Calculated properties

When Na2MgCrF7 (Imma) is calculated with DFT (r2SCAN) (remark: the magnetic order is undecided), the maximum local magnetic moment is 2.40 Bohr magnetons, the saturation magnetisation μ_0M_s is 0.26 T and the magnetic energy difference ΔE = E_other − EFM (lowest-energy other order) is 0.0 meV per magnetic atom.
When Li3FeF6 (trilithium hexafluoroferrate) (R-3) is calculated with DFT (r2SCAN) (remark: the magnetic order is undecided), the maximum local magnetic moment is 4.02 Bohr magnetons, the saturation magnetisation μ_0M_s is 0.00 T and the magnetic energy difference ΔE = E_other − EFM (lowest-energy other order) is -1 meV per magnetic atom.
We ran r2SCAN+rVV10 on Gd2CaTe4 (C2/m) and found that its maximum local magnetic moment is 7.03 Bohr magnetons, its saturation magnetisation μ_0M_s is 0.00 T and its magnetic energy difference ΔE = E_other − EFM (lowest-energy other order) is -1 meV per magnetic atom.
When Co7Mn2Mg3 (R-3m) is calculated with DFT (r2SCAN), the maximum local magnetic moment is 3.42 Bohr magnetons, the saturation magnetisation μ_0M_s is 1.32 T, the unsigned degree of spin polarisation at EF is 57 % and the magnetic energy difference ΔE = E_other − EFM (lowest-energy other order) is 31 meV per magnetic atom.
When Mo4GdNa5O16 (I4_1/a) is calculated with r2SCAN+U (remark: the magnetic order is undecided), the maximum local magnetic moment is 6.89 Bohr magnetons, the saturation magnetisation μ_0M_s is 0.22 T and the magnetic energy difference ΔE = E_other − EFM (lowest-energy other order) is 0.0 meV per magnetic atom.
When BiAg6F12 (R-3) is calculated with DFT (r2SCAN), the maximum local magnetic moment is 0.31 Bohr magnetons, the saturation magnetisation μ_0M_s is 0.12 T and the magnetic energy difference ΔE = E_other − EFM (lowest-energy other order) is 7 meV per magnetic atom.
When MnZnCu2Te4 (I-42m) is calculated with DFT (r2SCAN), the maximum local magnetic moment is 4.08 Bohr magnetons, the saturation magnetisation μ_0M_s is 0.17 T, the unsigned degree of spin polarisation at EF is 29 % and the magnetic energy difference ΔE = E_other − EFM (lowest-energy other order) is 28 meV per magnetic atom.
When Ba3SnN (P63/mmc) is calculated with r2SCANh (remark: the magnetic order is undecided), the maximum local magnetic moment is 0.47 Bohr magnetons, the saturation magnetisation μ_0M_s is 0.06 T and the magnetic energy difference ΔE = E_other − EFM (lowest-energy other order) is 5 meV per magnetic atom.
We ran DFT (r2SCAN) on Zn3Co2Tb3 (Cmcm) (remark: 4f moments left out) and found that its maximum local magnetic moment is 1.31 Bohr magnetons, its saturation magnetisation μ_0M_s is 0.00 T, its unsigned degree of spin polarisation at EF is 0.00 % and its magnetic energy difference ΔE = E_other − EFM (lowest-energy other order) is -19 meV per magnetic atom.
When Mn2CoGe (Imm2) is calculated with DFT (r2SCAN), the maximum local magnetic moment is 3.50 Bohr magnetons, the saturation magnetisation μ_0M_s is 0.00 T, the unsigned degree of spin polarisation at EF is 0.00 % and the magnetic energy difference ΔE = E_other − EFM (lowest-energy other order) is -43 meV per magnetic atom. As measured, Mn2CoGe (F-43m) has a saturation moment per atom of 0.7475 μB (polycrystal, 5 K, SQUID).
When FeY2SbO7 (Imma) is calculated with r2SCAN+U, the maximum local magnetic moment is 4.02 Bohr magnetons, the saturation magnetisation μ_0M_s is 0.00 T and the magnetic energy difference ΔE = E_other − EFM (lowest-energy other order) is -59 meV per magnetic atom.
When MoCsBr6 (R-3m) is calculated with r2SCAN+U+rVV10 (remark: the magnetic order is undecided), the maximum local magnetic moment is 1.08 Bohr magnetons, the saturation magnetisation μ_0M_s is 0.04 T and the magnetic energy difference ΔE = E_other − EFM (lowest-energy other order) is 3 meV per magnetic atom.
When HgGd2S4 (Fd-3m) is calculated with DFT (r2SCAN) (remark: the magnetic order is undecided), the maximum local magnetic moment is 6.96 Bohr magnetons, the saturation magnetisation μ_0M_s is 0.00 T and the magnetic energy difference ΔE = E_other − EFM (lowest-energy other order) is -3 meV per magnetic atom.
When Ni3YSi2 (C2/m) is calculated with DFT (r2SCAN) (remark: the magnetic order is undecided), the maximum local magnetic moment is 0.26 Bohr magnetons, the saturation magnetisation μ_0M_s is 0.04 T, the unsigned degree of spin polarisation at EF is 0.00 % and the magnetic energy difference ΔE = E_other − EFM (lowest-energy other order) is 2 meV per magnetic atom.
When V4CaO6 (C2/c) is calculated with r2SCAN+U, the maximum local magnetic moment is 2.00 Bohr magnetons, the saturation magnetisation μ_0M_s is 0.00 T and the magnetic energy difference ΔE = E_other − EFM (lowest-energy other order) is -141 meV per magnetic atom.
When Al5Sr2Li5 (Pmmm) is calculated with r2SCAN+rVV10 (remark: the magnetic order is undecided), the maximum local magnetic moment is 0.05 Bohr magnetons, the saturation magnetisation μ_0M_s is 0.00 T, the unsigned degree of spin polarisation at EF is 0.00 % and the magnetic energy difference ΔE = E_other − EFM (lowest-energy other order) is -1 meV per magnetic atom.
We ran r2SCAN+U on Cu3SrGe4O12 (Im-3) and found that its maximum local magnetic moment is 0.71 Bohr magnetons, its saturation magnetisation μ_0M_s is 0.18 T and its magnetic energy difference ΔE = E_other − EFM (lowest-energy other order) is 1 meV per magnetic atom.
When α-cupric iodate is calculated with r2SCAN+U, the maximum local magnetic moment is 0.74 Bohr magnetons, the saturation magnetisation μ_0M_s is 0.00 T and the magnetic energy difference ΔE = E_other − EFM (lowest-energy other order) is -1 meV per magnetic atom.
We ran DFT (r2SCAN) on RhU2C2 (I4/mmm) and found that its maximum local magnetic moment is 1.18 Bohr magnetons, its saturation magnetisation μ_0M_s is 0.41 T, its unsigned degree of spin polarisation at EF is 73 % and its magnetic energy difference ΔE = E_other − EFM (lowest-energy other order) is 22 meV per magnetic atom.
We ran DFT (r2SCAN) on FeMoO4 (ferrous molybdate) (P-1) and found that its maximum local magnetic moment is 3.45 Bohr magnetons, its saturation magnetisation μ_0M_s is 0.58 T and its magnetic energy difference ΔE = E_other − EFM (lowest-energy other order) is 5 meV per magnetic atom.
When Sc5Ga2Sb2 (Cmce) is calculated with DFT (r2SCAN) (remark: the magnetic order is undecided), the maximum local magnetic moment is 0.17 Bohr magnetons, the saturation magnetisation μ_0M_s is 0.05 T, the unsigned degree of spin polarisation at EF is 53 % and the magnetic energy difference ΔE = E_other − EFM (lowest-energy other order) is 1 meV per magnetic atom.
We ran r2SCAN+U on Mo2CrLiO8 (P-1) and found that its maximum local magnetic moment is 2.38 Bohr magnetons, its saturation magnetisation μ_0M_s is 0.00 T and its magnetic energy difference ΔE = E_other − EFM (lowest-energy other order) is -4 meV per magnetic atom. As measured, it has an ordered moment of 2.3 μB (for Cr, low-temperature neutron diffraction).
When Ba2As (I4/mmm) is calculated with r2SCAN+rVV10 (remark: the magnetic order is undecided), the maximum local magnetic moment is 0.04 Bohr magnetons, the saturation magnetisation μ_0M_s is 0.01 T and the unsigned degree of spin polarisation at EF is 2 %.
When AgCoLa2 (P2_1/m) is calculated with r2SCAN+rVV10, the maximum local magnetic moment is 1.10 Bohr magnetons, the saturation magnetisation μ_0M_s is 0.00 T, the unsigned degree of spin polarisation at EF is 0.00 % and the magnetic energy difference ΔE = E_other − EFM (lowest-energy other order) is -33 meV per magnetic atom.
When eta-Zn3Zr3O is calculated with r2SCAN+rVV10, the maximum local magnetic moment is 0.04 Bohr magnetons, the saturation magnetisation μ_0M_s is 0.03 T and the unsigned degree of spin polarisation at EF is 8 %.
When InPa (P4/mmm) is calculated with DFT (r2SCAN) (remark: the magnetic order is undecided), the maximum local magnetic moment is 0.93 Bohr magnetons, the saturation magnetisation μ_0M_s is 0.27 T, the unsigned degree of spin polarisation at EF is 38 % and the magnetic energy difference ΔE = E_other − EFM (lowest-energy other order) is 0.0 meV per magnetic atom.
We ran r2SCAN+rVV10 on MoO(PO4) (P4/n) and found that its maximum local magnetic moment is 0.40 Bohr magnetons, its saturation magnetisation μ_0M_s is 0.00 T and its magnetic energy difference ΔE = E_other − EFM (lowest-energy other order) is -1 meV per magnetic atom.
When V4Li3O12 (P1) is calculated with DFT (r2SCAN) (remark: the magnetic order is undecided), the maximum local magnetic moment is 0.68 Bohr magnetons, the saturation magnetisation μ_0M_s is 0.00 T and the magnetic energy difference ΔE = E_other − EFM (lowest-energy other order) is -1 meV per magnetic atom.
When Mn2GeO6 (P-31m) is calculated with DFT (r2SCAN), the maximum local magnetic moment is 2.39 Bohr magnetons, the saturation magnetisation μ_0M_s is 0.00 T and the magnetic energy difference ΔE = E_other − EFM (lowest-energy other order) is -25 meV per magnetic atom.
When Sc4Mg5 (I4/mmm) is calculated with DFT (r2SCAN), the maximum local magnetic moment is 0.37 Bohr magnetons, the saturation magnetisation μ_0M_s is 0.00 T, the unsigned degree of spin polarisation at EF is 0.00 % and the magnetic energy difference ΔE = E_other − EFM (lowest-energy other order) is -14 meV per magnetic atom.
When Mn2SrP2 (I4/mmm) is calculated with r2SCANh, the maximum local magnetic moment is 3.94 Bohr magnetons and the saturation magnetisation μ_0M_s is 0.00 T.
We ran r2SCAN+rVV10 on IrSr6Na2 (Fm-3m) (remark: the magnetic order is undecided) and found that its maximum local magnetic moment is 0.02 Bohr magnetons, its saturation magnetisation μ_0M_s is 0.01 T and its unsigned degree of spin polarisation at EF is 6 %.